optB86b-vdW gives 4H-CdI<sub>2</sub> (space group P6<sub>3</sub>mc) a cell volume per atom of 35.8 Å^3/atom. As measured, CdI2 (P3m1) has a volume of 35.48 Å³/atom (diffraction).